Simulation summary

According to HSE06, Pb4TiO6 (space group Cc) has a calculated Eg of 3.31 eV.
Experimentally, BaGa2GeS6 (trigonal, R3) has a band gap of 3.26 eV. At the HSE06 level, BaGa2GeS6 (space group P1) shows a calculated Eg of 3.90 eV.
At the r²SCAN level, AgGaTe3Zn (space group I-42d) shows a calculated Eg of 0.87 eV.
According to r²SCAN, filled β-Mn-type Mo3NNi2 has a calculated Eg of 0.00 eV.
At the HSEsol level, CuGaTe4Zn2 (space group I-42m) shows a calculated Eg of 1.74 eV.
At the HSE06 level, Kurrol's salt (NaO3P) (space group P21/c) shows a calculated Eg of 7.06 eV.
According to HSE06, Ge3O8Si (space group P3221) has a calculated Eg of 5.85 eV.
According to r2SCANh, O9Sb2W2 (space group Pbcn) has a calculated Eg of 3.10 eV.
According to r2SCAN+rVV10, BaIn4Se7 (space group Pmn21) has a calculated Eg of 1.65 eV.
At the an optimally tuned hybrid with spin-orbit coupling level, CdInSbTe (space group R3m) shows a calculated Eg of 0.60 eV.
At the r²SCAN level, CaHg2Bi (space group I4/mmm) shows a calculated Eg of 0.00 eV.
Experimentally, BaMoO4 (I41/a) has an optical gap of 4.43 eV (at an unstated temperature, by optical absorption, on a single crystal). According to r²SCAN, scheelite-type BaMoO4 (space group I41/a) has a calculated Eg of 4.49 eV.
At the HSE06 level, O3Sr2Zn (space group C2/c) shows a calculated Eg of 4.16 eV.
At the r²SCAN level, F8In2Zn3 (space group C2/m) shows a calculated Eg of 3.08 eV.
According to TASK, AlNaSe2 (space group I4/mcm) has a calculated Eg of 4.63 eV.
According to r2SCAN+rVV10, BeCl4Tl2 (space group Pnma) has a calculated Eg of 4.43 eV.
According to DD-RSH-CAM with spin-orbit coupling, K2MgTe2 (space group Ibam) has a calculated Eg of 4.02 eV.
At the r²SCAN level, AgAsSr (space group P63/mmc) shows a calculated Eg of 0.09 eV.
When Ag2GeTe3 (phase not stated) is measured, the band gap is 0.25 eV (electrical). According to HSE06+D3, Ag2GeTe3 (space group Cmc21) has a calculated Eg of 0.85 eV.
According to HSE06+D3, Si3As2O9 (space group P63/m) has a calculated Eg of 6.53 eV.
At the HSE06 level, La4N4OSr (space group I4) shows a calculated Eg of 1.47 eV.
Measurements on Cu2MgS4Si (Pmn21) find a band gap of 3.2 eV (powder, UV/Vis/NIR diffuse reflectance). According to DD-RSH-CAM with spin-orbit coupling, wurtz-stannite Cu2MgS4Si has a calculated Eg of 3.82 eV.
According to HSE06, pyrochlore O7Ti2Y2 has a calculated Eg of 4.55 eV.
At the HSE06 level, Cu3NdS3 (space group R-3) (remark: 4f levels left out) shows a calculated Eg of 2.00 eV.
At the HSEsol level, Hg3S2Se (space group C2) shows a calculated Eg of 1.84 eV.
According to HSE06, calcium ferrite-type O4Sc2Sr has a calculated Eg of 5.15 eV.
According to r2SCAN+rVV10, Tb3Sb2Te (space group C2/c) (remark: 4f levels left out) has a calculated Eg of 0.00 eV.
In experiments on Cu2ZnSiS4 (Pmn21), the band gap is 2.99 eV (wurtz-stannite, indirect, E perpendicular to c, extrapolated to 0 K). According to HSE06, Cu2ZnSiS4 (space group Pmn21) has a calculated Eg of 2.68 eV.
At the DD-RSH-CAM with spin-orbit coupling level, In2Ga3As3S3 (space group Pmm2) shows a calculated Eg of 1.88 eV.
In the lab, BaBi2O6 (P-31m) shows an optical gap of 1.93 eV (diffuse reflectance). According to G0W0 with spin-orbit coupling, BaBi2O6 (space group P-31m) has a calculated Eg of 3.37 eV.
According to GW (G₀W₀@r2SCAN), monoclinic AlNbO4 (space group C2/m) (start: r²SCAN) has a calculated Eg of 5.93 eV.
At the HSE06 level, AgCu2SbTe4 (space group I-42m) shows a calculated Eg of 0.00 eV.